At the DFT-PBE level, InNa7O4 (Cmmm) shows a formation energy per atom of -1.01 eV atom⁻¹.
According to SCAN, MgTi2O4 (Fd-3m) (at 10 GPa) has an electronic DOS in a window of about ±0.4 eV centered on the Fermi energy of 0.542 states/eV per atom.
At the DFT-PBEsol level, orthorhombic ScTaAl2 (Pmn21) shows a longest Ta–X distance (X = first-shell neighbor) of 2.966 Å.
At the DFT-PBE level, ScF3 (Pm-3m) shows a static k value of 8.4.
According to DFT-PBEsol, trigonal Ag2PbAsI (P3m1) (+1.5% biaxial strain parallel to (0001), zero out-of-plane strain) has a calculated band gap of 0.32 eV.
According to r2SCAN+rVV10, hexagonal ZnGeN2 (zinc germanium nitride) (P-6m2) has an electronic DOS in a window of about ±0.2 eV centered on the Fermi energy of 0.371 states/eV per atom.
According to DFT-r2SCAN, Ga (R-3m) has a V/N of 21.7 Å3/atom. In experiments on Ga (Cmcm), the volume is 18.68 Å³/atom (257 K, diffraction).
According to DFT-PBEsol, orthorhombic SrCaAsI (Pmm2) (remark: without LO-TO splitting) has a highest Γ-point phonon frequency of 240 cm⁻¹.
According to DFT-PBEsol, trigonal SbAlNP (P3m1) (lattice fixed to that of GaAlNP) has a mean nearest-neighbour (NN) spacing of 2.114 Å and a mean first-shell distance at the Sb site of 2.290 Å.
According to DFT-PBE, GdRuNiSi2 (I-4m2) (+0.75% uniaxial strain along [001]) has an electronic DOS in a window of about ±0.2 eV centered on the Fermi energy of 0.512 states/eV per atom, a spin polarisation near the Fermi level of 0.84 %, a maximum atom-resolved spin moment of 6.802 μ_B, a ΔE vs. the undeformed cell of 0.445 meV atom⁻¹ and a tension-positive uniaxial stress of 1.293 GPa.
At the DFT-PBEsol level, tetragonal CaIn2Si2 (P4mm) (remark: doubtful) shows an electronic DOS in a window of about ±0.2 eV centered on the Fermi energy of 0.149 states/eV per atom.
According to optB88-vdW, monoclinic Ga2In2AsSb3 (Pm) has a formation energy per atom of -0.13 eV atom⁻¹.
According to DFT-PBE, rhombohedral YAlO3 (yttrium orthoaluminate) (R32) (-3% axial strain along [0001] at fixed cross-section) has a calculated minimum direct band gap of 4.212 eV.
At the PBE+U level, Heusler TmAg2In shows a total magnetic moment per atom of 0.35 μ_B/atom.
According to DFT-PBEsol, tetragonal Pb2FeNbO6 (P4/mmm) (+1.6% uniaxial strain parallel to [001]) has a total magnetic moment per atom of 0.37 μ_B/atom.
According to DFT-PBEsol, hexagonal TiMoN2 (P-6m2) has an electronic DOS in a window of about ±0.2 eV centered on the Fermi energy of 0.341 states/eV per atom, a Fermi velocity averaged over the Fermi surface of 2.095 10⁵ m/s, a G_VRH of 228.1 GPa, a Young's modulus (Voigt–Reuss–Hill average) of 557.0 GPa, an elastic tensor component C11 of 615.8 GPa and an elastic tensor component C12 of 206.2 GPa.
At the SevenNet-l3i5 (machine-learned potential) level, In2BN3 (P63mc) shows a V/N of 12.7 Å3/atom.
At the rev-vdW-DF2 level, orthorhombic ordered WS1.5Te0.5 (Imm2) (+1% uniaxial strain parallel to [100]) (remark: doubtful: the gap is so narrow that the bands may be inverted) shows a harmonic mean of the directional hole effective masses of 2.048 m₀.
At the PET-MAD-S 1.6+D3(BJ) (machine-learned potential) level, pyrochlore lanthanum dititanate (Fd-3m) (+3% (110) biaxial strain) shows a ΔE vs. the undeformed cell of 23.17 meV atom⁻¹ and a mean biaxial stress (tension positive) of 9.206 GPa.
At the PBE+U level, tetragonal NiP2F12 (I-42d) shows a total magnetic moment per atom of 0.13 μ_B/atom.
According to DFT-r2SCAN, tetragonal KNaTa2S6 (P4/mmm) (remark: doubtful) has an electronic DOS in a window of about ±0.2 eV centered on the Fermi energy of 0.261 states/eV per atom.
At the DFT-HSE06 level, monoclinic ordered Hf0.5Ti0.5O2 (Pc) shows a calculated minimum direct band gap of 4.671 eV.
According to DFT-r2SCAN, tetragonal LaIrP (I41md) (-2.25% (110) biaxial strain) has a strain perpendicular to the (110) plane of 2.587 %.
At the HSE06@PBE level, trigonal Mg2ZnO3 (P-3m1) (+2% (0001) biaxial strain) shows a calculated minimum direct band gap of 5.207 eV.